orthorhombic TiKOS (space group Pmm2) | LAK | largest spin moment on one atom 0.854 μB
tetragonal MnKSb (space group P4/nmm) | r2SCAN+rVV10 | largest spin moment on one atom 4.204 μB [measured: ordered moment = 4.1 μB (powder, for Mn, 11 K, neutron diffraction)]
monoclinic MnMgGe2O6 (space group C2/c) | DFT-r2SCAN | largest spin moment on one atom 4.540 μB
monoclinic V3HfO8 (space group Pm) | DFT-r2SCAN | largest spin moment on one atom 0.777 μB
triclinic FeMg7Ge4O16 (space group P-1) | DFT-r2SCAN | largest spin moment on one atom 3.640 μB
Eu6Ni16Si7 (space group Fm-3m) | PBE+U | largest spin moment on one atom 6.740 μB
tetragonal manganese selenide (MnSe) (space group I-4m2), (110) in-plane biaxial strain of -3.6%, no out-of-plane cell relaxation | WC | largest spin moment on one atom 3.764 μB | energy relative to the unstrained cell 23.19 meV/atom | mean in-plane stress, positive in tension -4.377 GPa
Cr2O3 (space group R-3c), +2% biaxial strain in the (10-10) plane | DFT-r2SCAN | largest spin moment on one atom 2.808 μB | energy relative to the unstrained cell 8.966 meV/atom | mean in-plane stress, positive in tension 7.629 GPa [measured: unstrained Cr2O3 (R-3c): ordered moment = 2.48 μB (for Cr, by spherical neutron polarimetry)]